ferroelectric colemanite (CaB3O4(OH)3·H2O): calculated and measured properties

Volume. Calculations give 8.17 Å³/atom with r²SCAN. Experiment gives 8.30 Å³/atom (diffraction).